Computed values

crystal  symmetry  case  functional  remark  result  observed
Sr2IrCu3Ga4  P-4m2  neutral Cu vacancy (4-fold site), 30-atom cell, from the pure elements  HSE06  doubtful: it includes the strain energy of another functional's geometry  defect formation enthalpy ΔH$_{f}$ 0.44 eV  -
Sc$_{6}$PTe$_{3}$Se$_{2}$  C2/m  -  r2SCAN  -  average DOS within approximately ±0.4 eV of the Fermi level 0.454 states/eV per atom  -
Sc5SbSe4  C2/m  Cl substituting for Se (site 1 of 2), 1 in 12  r2SCAN+D3(BJ)+SOC  doubtful: it includes the strain energy of another functional's geometry  substitution energy 0.89 eV  -
V$_{3}$Mo$_{5}$  Im$\bar{3}$m  neutral molybdenum vacancy (next to 2 Mo and 6 V), 32-atom cell, Mo-rich  r2SCAN  -  defect formation enthalpy ΔH$_{f}$ 3.88 eV  -
BaSrGeSe4  P21/m  Pb substituting for Ge, 1 in 4  HSE06  doubtful: it includes the strain energy of another functional's geometry  substitution energy 1.26 eV  -
LiGaO2  I-42d  neutral O vacancy, 32-atom cell, from the pure elements  vdW-DF  doubtful: it includes the strain energy of another functional's geometry  defect formation enthalpy ΔH$_{f}$ 4.14 eV  -
Nb$_{2}$MoZn(110) surface  P4/mmm  9.2 Å film  optB86b-vdW  doubtful: it includes the strain energy of another functional's geometry  surface energy σ 2.42 J m-2  -
GeS  Imma  -  rev-vdW-DF2  -  cell volume per atom 26.6 Å³/atom  GeS (Pnma): volume = 20.48 Å³/atom (diffraction)
SrPtZn  P-6m2  Hg substituting for Zn, 1 in 8  HSE06  -  average DOS within approximately ±0.4 eV of the Fermi level 0.353 states/eV per atom  -
Ta$_{8}$BiS$_{15}$  R3m  -  HSE12s  -  average DOS within approximately ±0.4 eV of the Fermi level 0.411 states/eV per atom  -
Fe3PtPd2  Pmmm  (110) surface, 4.3 Å film  PBEsol  -  mean NN distance 2.490 angstrom; film thickness t from the outermost nuclear positions 2.280 angstrom; shortest nearest-neighbor distance 2.418 angstrom  -
ZrPd$_{2}$In(110) surface  P4/mmm  7.2 Å film  r2SCAN  -  calculated band gap E$_{g}$ 0.00 eV  bulk ZrPd2In (Heusler, Fm-3m): band gap = 0 eV (a metal, no gap)
Mg2HfCu9  R-3m  -  r2SCAN  -  average DOS within approximately ±0.4 eV of the Fermi level 0.470 states/eV per atom  -
ScNiCu  I4mm  -  HSE06  doubtful: it includes the strain energy of another functional's geometry  heat of formation -0.29 eV/atom  -
Cu$_{2}$CdGeS$_{2}$Se$_{2}$  C2  -  HSE06  -  calculated largest energy gap near the Fermi level 1.281 eV; calculated highest occupied to lowest unoccupied eigenvalue gap 1.281 eV  -
La2Sc2BiSb  I4mm  -  AM05  -  cell volume per atom 28.7 Å³/atom  -
Ta$_{6}$Al$_{7}$(10$\bar{1}$1) surface  R$\bar{3}$m  13.1 Å film  HISS  doubtful: it includes the strain energy of another functional's geometry  surface energy σ 2.24 J m-2  -
AgAuCl$_{4}$  -  two-dimensional structure  HISS  -  E$_{vac}$ − E$_{CBM}$ 5.37 eV  -
MgAuCu2  I4/mmm  (100) facet, 5.8 Å film  MACE-MPA-0 (machine-learned potential)  -  surface energy σ 1.05 J m-2  -
B$_{2}$CS(110) surface  I$\bar{4}$2d  5.8 Å film  r2SCAN  -  E$_{vac}$ − E$_{CBM}$ 4.08 eV  -
Ba$_{2}$CuBiO$_{6}$  I4/mmm  cadmium-on-copper substitution, 1 in 4  WC  doubtful  net spin magnetisation per cell 0.000 μ_B; highest spin moment of any atom 0.000 μ_B  -
MgAgLa$_{4}$HgSn  Pmmm  -  PBEsol  -  shear sound speed (polycrystalline) 1.578 km/s; Debye temperature from elastic constants 172.7 K  -
Pd$_{7}$SeTe$_{8}$  C2/m  middle pair  r2SCAN  doubtful: the cell, or its vacuum, may be too small for this result  pair interaction energy (negative = attractive) -0.359 eV  -
CaAu$_{5}$GaGe  Imm2  -  r2SCAN  -  average DOS within approximately ±0.4 eV of the Fermi level 0.339 states/eV per atom  -